Computed values

hcp Mg in P63/mmc was studied in PBEsol, where its K_0 equals 38 GPa. As measured, Mg (P63/mmc) has a bulk modulus of 35 GPa (hcp, 298 K). aluminum sulfide (Al2S3) in Cc, monoclinic was studied in PET-OMAD-S (machine-learned potential), where its K_0 equals 34 GPa. hexagonal titanium diboride was studied in PBE, where its K_0 equals 253 GPa. As measured, it has a bulk modulus of 251 GPa (298 K, adiabatic). NbWCo6 in P-6m2, hexagonal was studied in r²SCAN, where its K_0 equals 286 GPa. Within LDA, BGaP2 in P-4m2, tetragonal is found to have a K_0 of 124 GPa. ZrW3Al2C2 in P3m1, trigonal was studied in r²SCAN, where its K_0 equals 199 GPa. Within PBEsol, Li5Zr2 in R-3m, rhombohedral is found to have a K_0 of 26 GPa. inverse perovskite Ti3InC was studied in rev-vdW-DF2, where its K_0 equals 152 GPa. B11 TiAg in P4/nmm was studied in PET-OMAD-S (machine-learned potential), where its K_0 equals 111 GPa. Within PBEsol, barium hexafluorotitanate (BaTiF6) in R-3m, rhombohedral is found to have a K_0 of 58 GPa. rock-salt sodium iodide was studied in PBEsol, where its K_0 equals 17 GPa. When it is measured, the bulk modulus is 15.1 GPa (rocksalt, 293 K). AlB2N2P in P3m1, trigonal (-1% biaxial strain in the (0001) plane) was studied in PBEsol, where its K_0 equals 212 GPa. hexagonal close-packed osmium was studied in PBEsol, where its K_0 equals 444 GPa. In experiments on it, the bulk modulus is 418 GPa (hcp). AlB2-type NbB2 in P6/mmm was studied in PBEsol, where its K_0 equals 302 GPa. Within r²SCAN, L12 scandium trialuminide in Pm-3m, cubic is found to have a K_0 of 94 GPa. In experiments on it, the bulk modulus is 91.5 GPa (L12 ordered cubic, 298 K). ordered Ba0.5Sr0.5Al4 in Cmmm, orthorhombic was studied in PBEsol, where its K_0 equals 56 GPa. Within PBEsol, antifluorite potassium telluride is found to have a K_0 of 15 GPa. Within PET-OMAD-S (machine-learned potential), Y3PbS4 in Pm-3m, cubic is found to have a K_0 of 85 GPa. rock-salt NaBr in Fm-3m was studied in PBEsol, where its K_0 equals 22 GPa. When it is measured, the bulk modulus is 19.9 GPa (NaCl structure, 298 K, adiabatic). Within PBEsol, Ta7W in Im-3m is found to have a K_0 of 220 GPa. Within PBEsol, BaAlSiH in Cm, monoclinic is found to have a K_0 of 53 GPa. W4Al2CN in P-3m1, trigonal was studied in PET-MAD-S 1.6 (machine-learned potential), where its K_0 equals 226 GPa. Within PBEsol, CsCl-type YCu is found to have a K_0 of 78 GPa. In experiments on it, the bulk modulus is 70.1 GPa (single crystal, from measured single-crystal elastic constants). W2RuCu in I4/mmm, tetragonal was studied in r²SCAN, where its K_0 equals 285 GPa.